DFT results

- BiSbSe$_{3}$ (space group Cm): rev-vdW-DF2 mean atomic volume 28.8 Å³ per atom
- Mn$_{2}$CoFe$_{3}$ (space group P$\bar{3}$m1): DFT (PBEsol) mean atomic volume 10.8 Å³ per atom
- YbPdPb (space group P$\bar{6}$2m): PET-OMat-S (machine-learned potential) mean atomic volume 22.4 Å³ per atom
- MnPd$_{10}$ (space group C2/m): DFT (r2SCAN) mean atomic volume 14.9 Å³ per atom
- TaPO$_{5}$ (space group P4/nmm): DFT (r2SCAN) mean atomic volume 11.9 Å³ per atom [measured: TaPO5 (P21/c): volume 14.08 Å³/atom (diffraction)]
- Hf$_{3}$Ta$_{2}$AlC$_{2}$ (space group Cm): DFT (r2SCAN) mean atomic volume 16.1 Å³ per atom
- orthorhombic NiGe (space group Pnma): DFT (PBEsol) mean atomic volume 13.1 Å³ per atom [measured: volume 13.40 Å³/atom (diffraction)]
- MgGa$_{2}$O$_{4}$ (magnesium gallate) (space group R3m): SevenNet-0 (machine-learned potential) mean atomic volume 10.7 Å³ per atom